Simulation summary

[revPBE] TaNb5N6 (P-62m), (0001) plane strained biaxially by +0.8%: calculated band gap = 0.00 eV
[r2SCAN] HfO2 (P42/nmc), at 20 GPa: volume = 10.1 Å³/atom; vs experimental value: HfO2 (P21/c) at ambient pressure: volume = 11.53 Å³/atom (diffraction)
[PBEsol] Fe2OSe (Cmmm), (001)-plane biaxial strain: +2%, cell clamped out of plane: net magnetic moment = 0.00 μB/atom
[MS2] WCS (C2/m) (remark: doubtful: it includes the strain energy of another functional's geometry): formation energy = 0.35 eV/atom
[PBE] CdZnO2 (P-4m2), -1.5% uniaxial deformation along [100]: energy relative to the unstrained cell = 0.952 meV/atom, uniaxial stress, positive in tension = -1.207 GPa
[r2SCAN] HfTiO4 (Pmmm), +1.5% uniaxial deformation along [010]: volume = 11.6 Å³/atom
[PET-OMAD-S (machine-learned potential)] zinc blende ZnS, (001) plane strained biaxially by +1%: volume = 19.4 Å³/atom; vs experimental value: unstrained ZnS (F-43m): volume = 19.09 Å³/atom (diffraction)
[optB88-vdW] Li2Ga2SSe3 (P3m1), fixed In2Ga2SSe3 cell (remark: doubtful: the gap is so narrow that the bands may be crossed or inverted): calculated band gap = 0.08 eV
[PBEsol] Ti4C3 (R3m), +1% uniaxial deformation along [0001]: calculated band gap = 0.00 eV
[HSE06@PBE] LiC (Immm), (001)-plane biaxial strain: +4.5%, cell clamped out of plane: calculated band gap = 4.79 eV
[PBE] ZrS2, 2D form: electron affinity = 5.33 eV
[PBEsol] Pt2CuAl (P4/mmm), uniaxially strained by +3.6% along [001], zero transverse strain: mean distance to the nearest neighbour = 2.679 Å, shortest distance from Cu to its first shell of neighbours = 2.679 Å, longest distance from Cu to its first shell of neighbours = 2.789 Å
[PBEsol] MnFe7 (Cmmm), (010) plane strained biaxially by -0.5%: net magnetic moment = 1.95 μB/atom
[PBEsol] calcite-type AlBO3 (R-3c), +3% biaxial strain in the (0001) plane, other dimensions held: static dielectric constant = 9.8
[r2SCAN] MgZnCd2O4 (Cmc21), -1.2% biaxial strain in the (010) plane: lattice constant a = 6.698 Å, lattice constant b = 12.20 Å, lattice constant c = 5.420 Å, density = 5.678 g/cm³, mean distance to the nearest neighbour = 2.019 Å, shortest distance from O to its first shell of neighbours = 1.947 Å
[PBE+SOC] CdHgSeTe (P3m1), (0001)-plane biaxial strain: -3%, cell clamped out of plane: energy relative to the unstrained cell = 17.49 meV/atom, mean in-plane stress, positive in tension = -2.994 GPa
[LDA] Pb2ZrTiO6 (R3m), (0001) plane strained biaxially by -0.8%: mean electron effective mass = 1.13 m_e
[PBE+U] CuNiWO4 (Cmcm): lattice constant a = 5.615 Å, lattice constant b = 9.176 Å, lattice constant c = 6.478 Å
[PBEsol] LuRuB (P-62m): lattice constant a = 6.555 Å, lattice constant c = 3.309 Å, density = 11.60 g/cm³, mean distance to the nearest neighbour = 2.454 Å, shortest distance from Ru to its first shell of neighbours = 2.311 Å, longest distance from Ru to its first shell of neighbours = 2.863 Å
[PBEsol] zinc-blende CdS, (110) plane strained biaxially by -0.75%: mean electron effective mass = 0.11 m_e; vs experimental value: unstrained CdS (wurtzite, P63mc): electron mass = 0.21 m_e (300 K)
[rev-vdW-DF2] HfPdSe4 (P2/m), (100) plane strained biaxially by +1%: volume = 22.9 Å³/atom
[PBEsol] GeSi7 (Pmm2), pressure: 1 GPa: longest distance from Ge to its first shell of neighbours = 2.387 Å, change in volume = -1.066 %
[r2SCAN] RbI (Pm-3m), fixed CsI cell: mean electron effective mass = 0.32 m_e; vs experimental value: unstrained RbI (Fm-3m): electron mass = 0.365 mₑ (the bare band mass, the polaron's being 0.72)
[HSE06@PBE] GeHf3O8 (Pmmm): calculated band gap = 3.06 eV
[TPSS] SnGeSi2O8 (Imm2): volume = 9.4 Å³/atom
[PET-OMAD-S (machine-learned potential)] cubic pyrochlore Pb2Nb2O7, (001) plane strained biaxially by -2.4%: volume = 13.6 Å³/atom
[GW (G0W0@PBE)] ScAl3O6 (P-3m1), at 12 GPa: calculated band gap = 6.80 eV
[GFN1-xTB (tight binding)] In4P3As (Cm): bulk modulus = 64 GPa
[PET-MAD-S 1.6+D3(BJ) (machine-learned potential)] PtS2, 2D form, +4.8% in-plane biaxial strain: energy relative to the unstrained cell = 55.24 meV/atom, mean in-plane stress, positive in tension = 4.914 N/m
[PBEsol] rock-salt CdTe (Fm-3m): bulk modulus = 57 GPa; vs experimental value: bulk modulus = 68.7 GPa (6-coordinate, high-pressure phase)
[optB88-vdW] macedonite (PbTiO3): volume = 12.9 Å³/atom; vs experimental value: volume = 12.67 Å³/atom (158 K, diffraction)
[PBE] Hf3ZrS8 (Immm): volume = 22.9 Å³/atom